Computed values

## hexagonal gallium selenide (GaSe) (#194), (101̄0) slab, slab thickness = 16.3 Å
r2SCAN results
DOS within ~0.2 eV of EF: 0.275 states/eV per atom

## monoclinic Ge₂Sb₂SeS₄ (#8)
MACE-MPA-0 (machine-learned potential) results
volume: 26.3 Å³/atom

## orthorhombic HgZn₂S₂Se (#44), (100) slab, slab thickness = 3.9 Å
HSE06@PBE results
conduction band minimum below the vacuum level: 3.46 eV

## tetragonal magnesium zinc oxide (MgZnO₂) (#115)
HSE06@PBE results
calculated max. energy gap near EF: 3.871 eV
calculated HOMO-LUMO energy gap ΔEHL: 3.871 eV
observed: MgZnO2 (alloy, P63mc): band gap = 4.5 eV (film)